Calculated properties

compound, symmetry, theory, volume per atom [Å^3/atom], experimental value
scheelite-type CaMoO4, I41/a, r2SCAN+D3, 12.8, volume 12.98 Å³/atom (diffraction)